r²SCAN+rVV10 gives LiAsSe₂ in R3̄m a volume of 20.2 Å³/atom. As measured, LiAsSe2 (Cc) has a volume of 21.74 Å³/atom (100 K, diffraction). r2SCAN meta-GGA gives HfWNi₂B₂ in Pmn2₁ a volume of 10.9 Å³/atom. r²SCAN0 predicts that Y₂W₃O₁₂ in C2/c has a volume of 17.4 Å³/atom. r2SCAN meta-GGA predicts that Pt₄InBi₂Te in P6̄m2 has a volume of 22.0 Å³/atom. r²SCAN+rVV10 gives ZnIn5O8 in F-43m a volume of 13.3 Å³/atom. r2SCAN meta-GGA predicts that Ba₂CdTaO₆ in Fm3̄m has a volume of 14.7 Å³/atom. r2SCAN meta-GGA predicts that Sn2Ge3PI in Fdd2 has a volume of 26.7 Å³/atom. r2SCAN meta-GGA predicts that YScMg₂B₂ in P4̄m2 has a volume of 17.6 Å³/atom. r2SCAN meta-GGA gives Mg₂GeTe₄ in Pnma a volume of 30.8 Å³/atom. r²SCAN+U gives LiNiO2 in P21/m a volume of 8.4 Å³/atom. r²SCAN+rVV10 gives K2Ba6Cd7Sn9Ge30 in R3 a volume of 26.2 Å³/atom. r²SCAN+U+rVV10 gives Ni6GeO8 in Cmmm a volume of 9.5 Å³/atom.